According to PET-OMat-S (machine-learned potential), a two-dimensional (2D) nanosheet of titanium(IV) sulfide (with the lattice vectors of TiSe₂) has a frequency of the lowest Γ-point optical mode (negative values denote imaginary frequencies) of -64.15 cm-1.
According to PBE+U, hexagonal barium manganese oxide (BaMn₅O₇) [P6₃mc] has a largest local magnetic moment (spin contribution) of 4.490 μB.
According to PBEsol, zinc-blende SnC [F-43m] has a mean atomic volume of 16.0 Å³/atom.
According to PBEsol, tetragonal copper thallium selenide (Cu₂TlSe₂) [I4/mmm] has a c-axis resistivity–mean free path product of 45.05 10⁻¹⁶ Ω m².
According to PET-OMat-S (machine-learned potential), orthorhombic TiTaHfAl₉ intermetallic [Fmm2] has a bulk modulus of 114 GPa.
According to PBE+D3(BJ), trigonal ordered MoVS₂.₅Se₁.₅ [P3m1] (under uniaxial strain of +1.6% in the [1-100] direction) has a theoretical Eg of 0.00 eV.
At the MACE-MPA-0 (machine-learned potential) level, rhombohedral yttrium scandium aluminum nitride (YSc₂AlN₄) [R-3m] shows an E_form of -1.60 eV/atom.
At the HSE06@PBE level, rhombohedral indium gallium aluminum nitride (InGa₃Al₂N₆) [R3] shows a theoretical smallest direct gap of 3.230 eV.
According to spline MEAM (force field), hexagonal diamond silicon ((10-10) plane strained biaxially by +0.5%) has a mean atomic volume of 20.2 Å³/atom. Measurements on unstrained Si (Fd-3m) find a volume of 20.02 Å³/atom (300 K, diffraction).
At the PET-OMat-S (machine-learned potential) level, monoclinic cobalt chromium telluride (CoCrTe₄) [P2₁/c] shows a frequency of the lowest Γ-point optical mode (negative values denote imaginary frequencies) of 75.38 cm-1.
According to PBE+D3(BJ), zinc-blende aluminium phosphide [F-43m] has a mean atomic volume of 20.3 Å³/atom.
According to PET-MAD-S 1.6 (machine-learned potential), palladosilicide (palladium silicide) (under uniaxial strain of -2.4% in the [1-100] direction) has a mean atomic volume of 14.1 Å³/atom. Experimentally, unstrained Pd2Si (P-62m) has a volume of 13.94 Å³/atom (diffraction).
According to GFN1-xTB (tight binding), rhombohedral calcium titanium selenide (CaTi₄Se₈) [R-3m] (remark: doubtful: it relaxed to a cell whose proportions differ from the given one's by over 8%) has a mean atomic volume of 19.1 Å³/atom.
At the MS2 level, T1-phase sodium niobium oxide ((001) plane strained biaxially by -1.5%) (remark: doubtful) shows an effective mass of electrons of 0.44 m0.
According to MACE-MPA-0 (machine-learned potential), monoclinic barium lanthanum bismuth iodide (BaLaBiI₈) [C2] has a frequency of the lowest Γ-point optical mode (negative values denote imaginary frequencies) of -40.82 cm-1.
According to r2SCAN, orthorhombic scandium silver manganese oxide (ScAgMnO₄) [Pmc2₁] has a net spin moment of 0.43 μB per atom.
According to PET-MAD-S 1.6 (machine-learned potential), ScGaN2 [C2/m] has a mean atomic volume of 10.4 Å³/atom.
At the PBE level, trigonal IrPtCu intermetallic [P3m1] (with the lattice vectors of CoPtCu) shows a mean density of states in a window of roughly ±0.2 eV centred on EF of 1.235 states/eV per atom and an average electron speed at the Fermi level of 3.544 10⁵ m/s.
At the PBEsol level, WMo [Amm2] (+0.75% uniaxial strain along [010]) shows a first-shell W bond distance (max.) of 2.729 Å and a mean ε_trans of -0.196 %.
At the PET-MAD-S 1.6 (machine-learned potential) level, rutile tungsten dioxide ((001) plane strained biaxially by +1.6%) shows a mean atomic volume of 11.3 Å³/atom. Experimentally, unstrained WO2 (P21/c) has a volume of 11.09 Å³/atom (diffraction).
At the AM05 level, tetragonal LiPdGa₂ intermetallic [P4/mmm] (P4/mmm site ordering, fraction of unlike pairs = 67%) (remark: doubtful: it includes the strain energy of another functional's geometry) shows a ΔE vs. Fm-3m order of 83.15 meV/atom.
At the WC level, cubic perovskite strontium titanium oxide (under uniaxial strain of +1.5% in the [111] direction) shows a theoretical Eg of 1.74 eV. Measurements on unstrained SrTiO3 (cubic perovskite, Pm-3m) find a band gap of 3.2 eV.
According to PBE+D3(BJ), YBiTe3 [R3m] has a mean atomic volume of 33.2 Å³/atom.
At the PET-OMat-S (machine-learned potential) level, tetragonal nickel mercury silicide (Ni₂HgSi) [P4/mmm] shows a frequency of the lowest Γ-point optical mode (negative values denote imaginary frequencies) of 56.52 cm-1.
At the PBEsol level, tetragonal zinc lanthanum oxide (ZnLa₂O₄) [I4/mmm] shows a bulk modulus of 153 GPa.
At the LDA level, delta-titanium mononitride (under uniaxial strain of +1% in the [001] direction) shows a frequency of the lowest Γ-point optical mode (negative values denote imaginary frequencies) of 521.5 cm-1.
According to rigid-ion Morse (force field), rhombohedral Mg₂TiGeO₆ [R3] (under uniaxial strain of -1% in the [0001] direction) has an energy relative to the unstrained structure of 0.820 meV/atom and a stress along the uniaxial loading direction (positive for tension) of -2.562 GPa.
According to SevenNet-l3i5 (machine-learned potential), tetragonal Cd₂HgSSe₂ [I-4m2] has a bulk modulus of 47 GPa.
At the PBE level, eta2-AlCu [C2/m] (+2.4% biaxial strain in the (100) plane) shows a lattice parameter a of 12.10 Å, a cell parameter along the b axis of 4.196 Å, a lattice constant c of 7.089 Å, a ρ of 5.157 g cm⁻³, a mean distance to the closest neighbouring atom of 2.489 Å and a min. Al–1NN distance of 2.392 Å. In the lab, unstrained AlCu (η, C2/m) shows a density of 5.31 g/cm³.
At the LAK level, orthorhombic ordered Sn₀.₂₅Ge₀.₂₅Si₀.₅O₂ [Cmm2] shows an effective mass of electrons of 0.33 m0.
At the PBE level, a two-dimensional (2D) nanosheet of tin zirconium sulfide (SnZr₂S₆) shows a valence band maximum below the vacuum level of 6.66 eV.
At the r2SCAN level, orthorhombic tantalum tungsten nitride (TaWN₂) [Pmm2] ((100) plane strained biaxially by +1.5%) shows a mean density of states in a window of roughly ±0.2 eV centred on EF of 0.399 states/eV per atom and an average electron speed at the Fermi level of 4.950 10⁵ m/s.